Computed values

wurtzite magnesium oxide (P6_3mc), +1% biaxial strain in the (10-10) plane by rigid-ion Morse (force field) (remark: without LO-TO splitting) → highest Γ-point phonon frequency 609 cm^-1 [experiment: unstrained MgO (rocksalt, Fm-3m): highest zone-centre phonon = 396.5 cm⁻¹ (single crystal, 295 K, infrared reflectance)]